First-principles data

Q: What does r2SCAN meta-GGA give for Sm30O44(O2) in C2/m?
A: The cell volume per atom is 14.7 Å3/atom.

Q: What does r2SCAN+U give for manganese iron chromium fluoride (Mn4FeCr3F20) in P-1?
A: The cell volume per atom is 13.0 Å3/atom.

Task: estimate the r2SCAN meta-GGA result for barium lanthanum ruthenium oxide (BaLaRu2O6) in R32.
Answer: cell volume per atom 12.7 Å3/atom

Task: estimate the r2SCAN meta-GGA result for vanadium manganese nickel arsenide (VMnNi2As2) in P-4m2.
Answer: cell volume per atom 14.7 Å3/atom

Experimentally, SrB4O7 (Pmn21) has a volume of 8.37 Å³/atom (diffraction).
Q: What does r2SCAN meta-GGA give for strontium tetraborate in C2?
A: The cell volume per atom is 8.4 Å3/atom.

Task: estimate the GGA-PBE result for mercury uranium selenide (HgUSe) in I4/mmm.
Answer: cell volume per atom 24.3 Å3/atom

Q: What does r2SCAN meta-GGA give for lithium cobalt nitride (Li4CoN2) in Pmm2?
A: The cell volume per atom is 11.9 Å3/atom.

Q: What does r2SCAN+U give for cesium iron oxide (Cs13Fe4O17) in P1?
A: The cell volume per atom is 23.7 Å3/atom.

Task: estimate the r2SCAN meta-GGA result for the Ce-Tl compound Ce3Tl5 in Cmcm.
Answer: cell volume per atom 29.2 Å3/atom

Task: estimate the r2SCAN+rVV10 result for PbCdSe2 in Pnma.
Answer: cell volume per atom 29.0 Å3/atom

Q: What does GGA-PBE give for YHfNbO6 in Pc?
A: The cell volume per atom is 12.2 Å3/atom.

Q: What does r2SCAN meta-GGA give for sodium titanium oxide (NaTiO2) in Pmmn?
A: The cell volume per atom is 10.6 Å3/atom.

Q: What does r2SCAN meta-GGA give for RbErBeO3 in P63/mmc?
A: The cell volume per atom is 14.1 Å3/atom.

Q: What does GGA-PBE give for potassium niobium tungsten oxide (K3Nb2W2O12) in P-4m2?
A: The cell volume per atom is 13.2 Å3/atom.

Q: What does r2SCAN+rVV10 give for chromium oxide trifluoride in P4_2/mnm?
A: The cell volume per atom is 11.4 Å3/atom.

Task: estimate the r2SCAN+rVV10 result for thallium indium oxide (Tl2In4O7) in P-3.
Answer: cell volume per atom 15.7 Å3/atom

Task: estimate the r2SCAN meta-GGA result for Na3LaAs2 in P-3m1.
Answer: cell volume per atom 24.0 Å3/atom

Experimentally, KNbSe2 (P63/mmc) has a volume of 22.34 Å³/atom (diffraction).
Q: What does r2SCAN+rVV10 give for potassium niobium selenide (KNbSe2) in P6_3/mmc?
A: The cell volume per atom is 22.6 Å3/atom.

Task: estimate the r2SCAN meta-GGA result for barium cerium actinium oxide (Ba3CeAcO6) in P3m1.
Answer: cell volume per atom 19.4 Å3/atom

Q: What does r2SCAN+rVV10 give for cesium gallium fluoride (CsGaF3) in Fm-3m?
A: The cell volume per atom is 17.5 Å3/atom.

Task: estimate the r2SCAN+U result for barium manganese molybdenum oxide (Ba3Mn2MoO9) in R3m.
Answer: cell volume per atom 14.3 Å3/atom

Task: estimate the r2SCAN+U+rVV10 result for LiMnSi2O6 in C2/c.
Answer: cell volume per atom 10.4 Å3/atom

Task: estimate the r2SCAN meta-GGA result for strontium iron titanium oxide (Sr2FeTiO6) in C2/m.
Answer: cell volume per atom 12.3 Å3/atom

Q: What does r2SCAN meta-GGA give for copper manganese oxide (Cu3MnO4) in Pnnm?
A: The cell volume per atom is 11.0 Å3/atom.

Task: estimate the r2SCAN meta-GGA result for lithium manganese chromium chloride (LiMnCrCl6) in P312.
Answer: cell volume per atom 21.5 Å3/atom

Q: What does r2SCAN meta-GGA give for manganese iron niobium oxide (Mn2FeNbO6) in R3?
A: The cell volume per atom is 11.1 Å3/atom.

Task: estimate the r2SCAN meta-GGA result for the Gd-Rh-Zn compound GdRhZn2 in I4/mmm.
Answer: cell volume per atom 17.2 Å3/atom

Q: What does r2SCANh give for Mg3ZnBeSe5 in P1?
A: The cell volume per atom is 23.4 Å3/atom.

In experiments on BaF2 (Fm-3m), the volume is 19.86 Å³/atom (diffraction).
Task: estimate the HSE06 hybrid DFT result for cubic barium fluoride in Fm-3m.
Answer: cell volume per atom 19.9 Å3/atom

When NaMnAs (P4/nmm) is measured, the volume is 20.87 Å³/atom (diffraction).
Task: estimate the r2SCAN meta-GGA result for NaMnAs in P4/nmm.
Answer: cell volume per atom 20.5 Å3/atom

Task: estimate the r2SCAN+U result for cobalt manganese tungsten oxide (Co2MnWO6) in R3.
Answer: cell volume per atom 11.0 Å3/atom

Q: What does r2SCAN+rVV10 give for CuAlGe2P4 in I-4?
A: The cell volume per atom is 19.3 Å3/atom.